First-principles data

NiHfF6 (R-3) / r2SCAN+U, Reuss's bound at 300 K / bulk modulus at 300 K (Reuss average, r2SCAN+U) 8.6 GPa
Nd₂NiMnO₆ double perovskite / r2SCAN+U, Reuss's bound at 300 K / bulk modulus at 300 K (Reuss average, r2SCAN+U) 167.7 GPa
CaNiSi₂O₆ (C2/c, No. 15) / r2SCAN+U, Reuss's bound at 300 K / bulk modulus at 300 K (Reuss average, r2SCAN+U) 113.4 GPa; vs experiment: bulk modulus = 124 GPa (single crystal, single-crystal X-ray P-V data to 7.76 GPa)
ZnNi₉O₁₀ (P1̄, No. 2) / r2SCAN+U, Reuss's bound at 300 K / bulk modulus at 300 K (Reuss average, r2SCAN+U) 200.5 GPa
SrCu3O4 (Pm-3n) / r2SCAN+U, Reuss's bound at 300 K / bulk modulus at 300 K (Reuss average, r2SCAN+U) 146.1 GPa